Simulation summary

[HSE06+D3(BJ)] YInCl6 in C2: calculated band gap = 5.05 eV
[GW (G₀W₀@r2SCAN)] orthorhombic ordered PbSe₀.₅Te₀.₅ in Imma: calculated band gap = 0.50 eV [experimental value: PbSe0.5Te0.5 (alloy, Fm-3m): band gap = 0.3 eV (300 K, optical gap)]